Within PBEsol, hexagonal lanthanum(III) oxide ([0001] axis strained uniaxially by -3.6%) (remark: without LO-TO splitting) is found to have a maximum zone-center phonon frequency (no LO-TO splitting) of 444 cm-1. In experiments on unstrained La2O3 (P-3m1), the highest zone-centre phonon is 408 cm⁻¹ (single crystal, Raman spectroscopy).